{"formula": "TiVN2", "sg": "R-3m", "case": "-1.2% uniaxial strain along [11-20]", "xc": "DFT (r2SCAN)", "V/N [Å^3/atom]": 9}
{"formula": "MgZrRuRh", "sg": "P-43m", "xc": "PET-MAD-S 1.6 (machine-learned potential)", "V/N [Å^3/atom]": 16}
{"formula": "SnPb2SrTe3S", "sg": "Pm, No. 6", "case": "+1% uniaxial strain along [100]", "xc": "hybrid DFT (HSE06)", "V/N [Å^3/atom]": 34}
{"formula": "Cd2RhAl3", "sg": "R-3m", "case": "at 10 GPa", "xc": "BLYP", "V/N [Å^3/atom]": 17}
{"formula": "HgPb2S2Cl2", "sg": "C2/m, No. 12", "xc": "SevenNet-l3i5 (machine-learned potential)", "V/N [Å^3/atom]": 32}
{"formula": "ErFeC2", "sg": "Amm2", "xc": "DFT (r2SCAN)", "remark": "doubtful", "V/N [Å^3/atom]": 12}
{"formula": "MoTa6", "sg": "I4/mmm, No. 139", "case": "at 3 GPa", "xc": "EAM (force field)", "V/N [Å^3/atom]": 17}
{"formula": "vanadyl phosphate", "sg": "P4/nmm, No. 129", "case": "started as P4/n", "xc": "DFT (PBEsol)", "V/N [Å^3/atom]": 12, "measured": "VPO5 (Pnma): volume = 11.87 Å³/atom (diffraction)"}
{"formula": "Pt2Hf2Se7Te", "sg": "P3m1, No. 156", "xc": "rev-vdW-DF2", "V/N [Å^3/atom]": 24}
{"formula": "NiAsO2", "sg": "P1, No. 1", "case": "no spin", "xc": "DFT (r2SCAN)", "V/N [Å^3/atom]": 13}
{"formula": "InGeP", "sg": "P3m1, No. 156", "xc": "DFT (PBEsol)", "V/N [Å^3/atom]": 25}
{"formula": "GaV2S4", "sg": "I41/amd, No. 141", "case": "-2% uniaxial strain along [110]", "xc": "DFT (r2SCAN)", "V/N [Å^3/atom]": 18}
{"formula": "Pd6Ti2HfMg3", "sg": "Cmmm, No. 65", "xc": "DFT (r2SCAN)", "V/N [Å^3/atom]": 16}
{"formula": "Cr2Mo3", "sg": "P4/mmm, No. 123", "xc": "SevenNet-l3i5 (machine-learned potential)", "V/N [Å^3/atom]": 14}
{"formula": "Y2AsBi", "sg": "P4/mmm, No. 123", "xc": "DFT (PBEsol)", "V/N [Å^3/atom]": 27}
{"formula": "GaLuLa6O", "sg": "F-43m, No. 216", "xc": "DFT (r2SCAN)", "V/N [Å^3/atom]": 30}
{"formula": "NbRu4Ge3", "sg": "I4/mmm", "xc": "DFT (PBEsol)", "V/N [Å^3/atom]": 14}
{"formula": "NbO2", "sg": "I41/amd", "xc": "vdW-DF3-opt2", "V/N [Å^3/atom]": 12, "measured": "NbO2 (I41/a): volume = 11.59 Å³/atom (diffraction)"}
{"formula": "TiCa4N4", "sg": "P-1, No. 2", "xc": "DFT (PBEsol)", "V/N [Å^3/atom]": 15, "measured": "volume = 15.77 Å³/atom (diffraction)"}
{"formula": "Sn3Ni4Sb", "sg": "C2/c, No. 15", "xc": "DFT (PBEsol)", "V/N [Å^3/atom]": 17}
{"formula": "Al2B2P3Sb", "sg": "P3m1, No. 156", "xc": "OFR2", "V/N [Å^3/atom]": 17}
{"formula": "bcc silver", "xc": "EAM (force field)", "V/N [Å^3/atom]": 17, "measured": "Ag (Fm-3m): volume = 17.06 Å³/atom (diffraction)"}
{"formula": "Hg6S4SeTe", "sg": "P3m1, No. 156", "case": "-2% uniaxial strain along [11-20]", "xc": "DFT (LDA)", "V/N [Å^3/atom]": 27}
{"formula": "BeZnSeTe", "sg": "P2221", "xc": "DFT (PBEsol)", "V/N [Å^3/atom]": 22}